DFT results

## orthorhombic Sc2Ti3O9 (Cmc2_1, no. 36)
r²SCAN with the gap of HSE06, with independent particles results
extinction coefficient k of the film at 365 nm: 0.00
film refractive index at 365 nm: 2.34

## orthorhombic CaV4O11 (Cmcm, no. 63), temperature: 300
HSE results
BTE-calculated κ_latt in the direction of easiest heat flow at room temperature (DFT-HSE06): 3.47 W/(m K)
average lattice thermal conductivity without isotope scattering at room temperature from the Boltzmann transport equation using HSE06: 1.95 W/(m K)
proportion of heat-carrying phonon scattering due to 4-phonon interactions at room temperature (Peierls-Boltzmann equation, HSE06 hybrid functional): 34.0 %
κ-weighted median phonon MFP (HSE06, BTE, 300 K): 2.7 nm
κ_ph(300 K) along a from HSE06 Boltzmann transport calculations: 3.47 W/(m K)
b-axis lattice thermal conductivity at room temperature (HSE06, phonon BTE): 0.77 W/(m K)

## rhombohedral NdZnPO (R-3m, no. 166)
r²SCAN results
largest principal value of the r2SCAN BTE lattice thermal conductivity tensor at room temperature: 11.20 W/(m K)

## rhombohedral Rb6MgTl6Sn6 (R-3, no. 148), (10-11) facet
r²SCAN results
IP: 2.22 eV

## monoclinic Cu2Ag2SnP10 (Cm, no. 8)
HSE results
volume per atom: 19.1 A^3/atom

## orthorhombic RaAu (Pnma, no. 62), (210) facet
r²SCAN results
work function Φ: 2.32 eV

## orthorhombic W2Si3O12 (Pbcn, no. 60)
r²SCAN results
maximum zone-center phonon frequency without the nonanalytic correction: 1203 cm-1
relative contribution of the most intense infrared peak in the range 770–1250 cm⁻¹ to the total intensity of the whole spectrum: 22 %
integrated molar absorption coefficient of the strongest IR line from 770 to 1250 cm⁻¹: 6329 km/mol per formula unit
summed intensity of all IR-active modes within 770–1250 cm⁻¹ per unit volume: 90.98 km/mol per Å³
frequency of the strongest IR mode between 770 and 1250 cm⁻¹: 893 cm-1

## triclinic La3CI6 (P-1, no. 2)
r²SCAN results
crystal density: 4.17 g/cc
E_compound − E_competing phases: 32 meV per atom
atomisation energy per atom: 4.25 eV/atom

## monoclinic Mo5Ge2As2 (C2/m, no. 12)
GGA-PBEsol results
formation enthalpy: -0.26 eV/atom

## trigonal YAl7N8 (P3m1, no. 156)
r²SCAN results
crystal density: 3.59 g/cc
E_compound − E_competing phases: 128 meV per atom
atomisation energy per atom: 5.77 eV/atom

## cubic dimagnesium iron hexahydride (Fm-3m, no. 225)
r²SCAN results
volume per atom: 7.1 A^3/atom
measured: volume 7.38 Å³/atom (diffraction)

## orthorhombic Ba3Ga2Ge2 (Immm, no. 71)
r²SCAN results
magnetization M: 0.00 μB/atom

## tetragonal Ti9Sn4O26 (P4_2/mnm, no. 136)
B3LYP results
computed E_gap: 3.73 eV

## chalcopyrite-type BeSiP2, carriers: electrons
a thermal average over PBEsol's bands (fitted to HSE06's) results
n-type conductivity effective mass from HSE06 bands: 0.353 m0

## orthorhombic Zr3Co3CuSnBi2 (Imm2, no. 44)
HSE results
computed direct gap E_g^dir: 0.81 eV

## CuAu-type InGaP2, (112) facet
r²SCAN results
surface energy σ: 0.77 J m-2